DFT results

We ran LAK on AlBiO4 in Cmmm and found that its heat of formation is -1.86 eV per atom.

We ran HSE on ZnAl2GeN4 in Pm and found that its lowest zone-center optical phonon frequency (negative if imaginary) is 145.7 cm^-1.

When CsRbTe in P4/nmm is calculated with rSCAN, the average volume per atom is 56.1 A^3/atom.

We ran GGA-PBEsol on MgInAl in Imma and found that its compression modulus is 47 GPa.

We ran r²SCAN on PbPO2Br in I4mm and found that its harmonic mean of the directional hole effective masses is 0.826 m_e.

When HgCd3S2Te2 in P3m1 is calculated with MACE-MPA-0 (machine-learned potential), the C44 is 11.69 GPa, the Poisson's ratio ν_H in the Hill approximation is 0.347, the longitudinal sound velocity v_l (polycrystalline) is 3.167 km/s, the polycrystalline transverse sound velocity is 1.534 km/s and the Debye temperature from elastic constants is 162.4 K.

When MgLaNi2As2 in P-3m1 is calculated with GGA-PBEsol, the intrinsic resistivity at 300 K is 35.5 μΩ cm.

We ran PET-OMat-S (machine-learned potential) on Sc2NbVO7 in Cm and found that its arithmetic mean of the Voigt and Reuss shear moduli is 41.03 GPa, its Young's modulus (Voigt–Reuss–Hill average) is 110.2 GPa, its highest Gamma-point phonon wavenumber of the calculated cell is 934.1 cm^-1, its Poisson's ratio ν_H in the Hill approximation is 0.343, its longitudinal sound velocity v_l (polycrystalline) is 6.823 km/s and its polycrystalline transverse sound velocity is 3.332 km/s.

We ran HSE on NiPtAg2O4 in P2/m (-3% strain applied along the [010] axis) (remark: without LO-TO splitting) and found that its highest optical phonon frequency at Γ is 730 cm^-1.

We ran GGA-PBEsol on Pt2AgB in P-3m1 and found that its Debye temperature from elastic constants is 214.5 K.

We ran r²SCAN on VRu2Zn in P4/mmm (at 12 GPa) and found that its average volume per atom is 12.7 A^3/atom.

We ran HISS+SOC on K2NaTa3O9 in P-3m1 (remark: doubtful) and found that its harmonic mean of the directional hole effective masses is 1.344 m_e.

When ordered HgSe0.625Te0.375 in P3m1 is calculated with GGA-PBEsol, the compression modulus is 47 GPa.

We ran GGA-PBEsol on LiZnPS4 in I-4 and found that its average volume per atom is 20.8 A^3/atom. In the lab, it shows a volume of 20.96 Å³/atom (diffraction).

When TiRu2AgAl2 in Cmmm is calculated with PET-OMat-S (machine-learned potential), the average volume per atom is 14.6 A^3/atom.

We ran DFT-LDA on Hf2N2O in I4/mmm and found that its average volume per atom is 16.7 A^3/atom.

We ran r²SCAN on Y2HfO3 in I4/mmm (on the lattice of Y2HfN3) and found that its electronic density of states near the Fermi level (within about 0.2 eV) is 0.359 states/eV per atom, its isotropically averaged Drude plasma energy is 5.556 eV, its ħω_p,ab is 6.573 eV, its ⟨ρλ⟩ (orientational average) is 11.96 10⁻¹⁶ Ω m², its resistivity–mean free path product in the basal plane is 9.020 10⁻¹⁶ Ω m² and its ρλ along the c-axis is 34.29 10⁻¹⁶ Ω m².

When L12-ordered Ni3Co is calculated with LDA (VWN), the electronic density of states near the Fermi level (within about 0.4 eV) is 1.437 states/eV per atom, the spin polarization near the Fermi level is -70.39 % and the max. atomic spin moment m_s is 1.684 Bohr magnetons. Experiment gives Ni3Co (Fm-3m) an ordered moment of 1.9 μB (for Co, neutron diffraction).

We ran DFT-LDA on GaIn2As2Sb in I-4m2 and found that its compression modulus is 59 GPa.

We ran PET-OMAD-S (machine-learned potential) on La5C in R-3m and found that its average volume per atom is 30.5 A^3/atom.

When Ba2Y2O5 in C2/m (-3% strain applied along the [100] axis) is calculated with GGA-PBEsol, the lowest zone-center optical phonon frequency (negative if imaginary) is 87.51 cm^-1, the average high-frequency dielectric constant is 4.319 and the mean long-wavelength refractive index is 2.078.

When ordered ZnS0.5Se0.5 in P-4m2 is calculated with GGA-PBEsol, the average volume per atom is 20.7 A^3/atom.

We ran GGA-PBEsol on Mo5PtAl2 in P-4m2 and found that its C33 is 401.0 GPa, its C44 is 70.36 GPa, its Poisson's ratio ν_H in the Hill approximation is 0.322, its longitudinal sound velocity v_l (polycrystalline) is 5.945 km/s, its polycrystalline transverse sound velocity is 3.046 km/s and its Debye temperature from elastic constants is 411.8 K.

When face-centered cubic platinum ((110) biaxial strain, ε_∥ = +1%, ε_⊥ = 0) is calculated with r²SCAN, the average nearest-neighbor distance is 2.786 Å, the shortest Pt–X distance (X in the first shell) is 2.786 Å and the longest center-to-vertex distance in the Pt coordination polyhedron is 2.814 Å.

When HgSnS2 in P4/mmm is calculated with rev-vdW-DF2, the electronic density of states near the Fermi level (within about 0.4 eV) is 0.236 states/eV per atom.

When ZrNb3C2P2 in P3m1 is calculated with BEEF-vdW, the computed VBM–CBM gap is 0.00 eV.

We ran rev-vdW-DF2 on SrPdAuSi2 in I-4m2 and found that its electronic density of states near the Fermi level (within about 0.2 eV) is 0.447 states/eV per atom.

When Sn6SiO8 in F-43m is calculated with GGA-PBEsol, the lowest zone-center optical phonon frequency (negative if imaginary) is -55.16 cm^-1, the average high-frequency dielectric constant is 5.716 and the refractive index difference n_e − n_o is 0.000.

When MnPtO4 in P-1 is calculated with rVV10, the compression modulus is 76 GPa.

When YAgSSe in Cmm2 is calculated with BEEF-vdW, the average volume per atom is 23.8 A^3/atom.

We ran r²SCAN on CrN (chromium mononitride) in P-6m2 (remark: without LO-TO splitting) and found that its highest optical phonon frequency at Γ is 596 cm^-1. Measurements on CrN (Fm-3m) find a highest zone-centre phonon of 403 cm⁻¹ (film, 300 K, far-infrared ellipsometry).

We ran PET-OMat-S+D3(BJ) (machine-learned potential) on Ga2AlP3 in I-4m2 (at 6 GPa) and found that its mean phonon thermal conductivity κ_ph at a temperature of 300 K is 46.58 W m-1 K-1, its lattice thermal conductivity perpendicular to the c axis at 300 K is 50.49 W m-1 K-1 and its lattice thermal conductivity (κ_xx + κ_yy + κ_zz)/3 at 300 K with one isotope per element is 47.97 W m-1 K-1.